DFT results

PET-OMat-S (machine-learned potential) gives YLuCo4Ge4 [Cmmm] a shear modulus (Hill average) of 68.06 GPa, a Young's modulus (Hill average) of 173.3 GPa, a highest zone-centre vibration of the computed cell of 307.5 cm⁻¹, an energy of mixing from YCo2Ge2 and LuCo2Ge2 in the I4/mmm structure of 0.763 meV/atom, a Poisson's ratio (Hill average) of 0.273 and a longitudinal speed of sound in a polycrystal of 5.103 km/s.
HSE06+D3(BJ) gives AgAuS [P2<sub>1</sub>/m] a volume of 21 Å³ per atom.
HSEsol+SOC gives Hf<sub>2</sub>V<sub>3</sub>Pt [R-3m] (+1.5% uniaxial strain along [0001]) a volume of 16 Å³ per atom.
r2SCAN gives NbAl [Pnma] a volume of 17 Å³ per atom.
PBEsol predicts that CsGaS<sub>2</sub> [I4/mcm] has a mean electronic relative permittivity of 4.756, a long-wavelength refractive index (mean over directions) of 2.181 and a birefringence (extraordinary less ordinary index) of 0.276.
r2SCAN+D3(BJ) predicts that AgZnPO<sub>4</sub> [I-4] (-0.8% biaxial strain in the (001) plane) has a calculated band gap of 2.4 eV.
vdW-DF-cx predicts that MoSi2-type Ti2Pd [I4/mmm] has a density of states within about 0.2 eV of the Fermi level of 0.626 states/eV per atom and a mean Fermi velocity of 4.203 10⁵ m/s.
SOGGA gives KAg<sub>2</sub>CuO<sub>2</sub> [I4/mmm] (remark: without LO-TO splitting) a highest zone-center phonon frequency of 610 cm⁻¹.
r2SCAN+D3(BJ)-ATM gives ZnHfS2O [Cc] (remark: doubtful: the cell and its end members may not have kept one structure) an energy of mixing from ZnHfO3 and ZnHfS3 in the R3c structure of 5.289 meV/atom.
LDA gives NaLiSe [R-3m] a formation energy of -1.1 eV per atom.
vdW-DF-C09 gives Al<sub>3</sub>NPAs [Imm2] a volume of 17 Å³ per atom.
PET-OMAD-S (machine-learned potential) predicts that ordered Mg<sub>0.2</sub>Cd<sub>0.8</sub>S<sub>0.2</sub>Se<sub>0.8</sub> [R3m] (remark: without LO-TO splitting) has a highest zone-center phonon frequency of 300 cm⁻¹.
PBEsol on HSE06 bands + SOC predicts that BeSe [P-3m1] has a hole mobility at 300 K (mean over directions) of 195.3 cm²/(V s), a hole mobility at 300 K (in the basal plane) of 267.8 cm²/(V s) and a hole mobility at 300 K (along c) of 50.34 cm²/(V s).
r2SCAN predicts that Cs<sub>2</sub>SrPb<sub>2</sub>Se<sub>2</sub>S<sub>2</sub> [C2/m] has a volume of 35 Å³ per atom.
AM05 predicts that FeB [Cmcm] has a volume of 8 Å³ per atom. Experimentally, FeB (Pnma) has a volume of 8.23 Å³/atom (300 K, diffraction).
LDA predicts that ordered Mg<sub>0.5</sub>Zn<sub>0.5</sub>Se [I-42d] has a calculated smallest direct gap of 1.903 eV.